First-principles data

LaYAl2O6 [R32]; DFT-PBE; cell volume per atom 10.8 A^3/atom
2H-SiC [P6$_3$mc, #186]; PBE+D3(BJ); cell volume per atom 10.4 A^3/atom [experiment: volume = 10.34 Å³/atom (diffraction)]
alpha-Ge$_3$N$_4$; DFT (r2SCAN); cell volume per atom 12.4 A^3/atom
Cu2TaNbO6 [R3], at 6 GPa; PET-OMAD-S (machine-learned potential); cell volume per atom 10.6 A^3/atom
ordered In$_{0.5}$Al$_{0.5}$ [Cmmm, #65]; DFT-PBEsol; cell volume per atom 21.5 A^3/atom
CuTi [P-6m2, #187]; DFT (r2SCAN); cell volume per atom 14.2 A^3/atom [experiment: CuTi (P4/mmm): volume = 14.08 Å³/atom (diffraction)]
SrAl2SnO6 [R32]; rigid-ion Morse (force field); cell volume per atom 10.5 A^3/atom
ZnGeO$_3$ ilmenite, under uniaxial strain of +1% in the [1-100] direction; rigid-ion Morse (force field); cell volume per atom 9.8 A^3/atom
V9Ag3O16 [P-4m2]; PBE+U; cell volume per atom 12.1 A^3/atom
AlGaB$_2$N$_4$ [P3m1, #156]; revPBE+D3(BJ); cell volume per atom 9.9 A^3/atom
Al$_2$MnScO$_6$ [Pc, #7]; PBE+U; cell volume per atom 10.1 A^3/atom
InGa$_5$As$_6$ [P3m1, #156]; DFT-PBEsol; cell volume per atom 23.9 A^3/atom
ordered AlP$_{0.5}$As$_{0.5}$ [P3m1, #156]; GFN1-xTB (tight binding); cell volume per atom 21.5 A^3/atom
AlV$_4$C$_3$ MAX phase; DFT-PBE; cell volume per atom 10.5 A^3/atom
NbTiO$_4$ [Pca2$_1$, #29], ε$_{biax}$ = -3.6% in the (100) plane; MACE-MPA-0 (machine-learned potential); cell volume per atom 11.6 A^3/atom
AlIn$_5$P$_6$ [Cm, #8], under uniaxial strain of +1.5% in the [001] direction; DFT-PBEsol; cell volume per atom 24.6 A^3/atom